DFT results

Formula; Space group; System; Method; Remark; Calculated smallest direct gap [eV]; lab value
SiC; P3m1; -; HSE06; -; 3.223; SiC (3C, F-43m): smallest direct gap 6.0 eV (298 K)
InP; -; (110)-oriented surface, 12.6 Å film; HSE06@PBE; -; 1.570; bulk InP (cubic, F-43m): band gap 1.34 eV (293 K)
Pt2PBr; R3m; sheet, 2 layers; PBE+D3(BJ); -; 0.726; -
GeSiCSn; #160; (11-20)-oriented surface, 7.5 Å film; PBE; doubtful: the gap is so narrow that the bands may be crossed or inverted; 0.257; -
Pb3SSeTe; #107; (100)-oriented surface, 8.7 Å film; HSE06; -; 1.366; -
Sn2SeTe; #166; (11-20)-oriented surface, 8.7 Å film; r²SCAN; -; 0.939; -
YPb2TaO6; #38; -; PBE; -; 3.157; -
Al3As2Bi; #119; -; HSE06@PBE; -; 1.268; -
GaAl2P3; #119; (100)-oriented surface, 5.8 Å film; PBE+D3; -; 0.606; -
MoSSe; #164; nanosheet, 2 layers; PBE0@PBE; -; 2.232; -
SnGe4Se2Te3; #8; (010)-oriented surface, 4.1 Å film; HSE06@PBE; doubtful; 1.031; -
AgCl; P63mc; (10-10) surface, 10.9 Å film; HSE06@PBE; -; 2.777; bulk AgCl (Fm-3m): smallest direct gap 5.1 eV (roughly, at an unstated temperature, from the absorption edge)
B1 PbTe; -; -; HSEsol; -; 1.025; smallest direct gap 0.32 eV (rocksalt, 300 K)
Sb2Se2Te; R3m; -; HSE03; doubtful: the step to a band edge, which was taken from another method's bands, may not hold here; 0.244; -
Ba3Cd2Sb4; C2/m; (010) surface, 4.9 Å film; PBE; -; 0.703; -
MgCd2O3; #164; -; PBE0@PBE; -; 2.543; -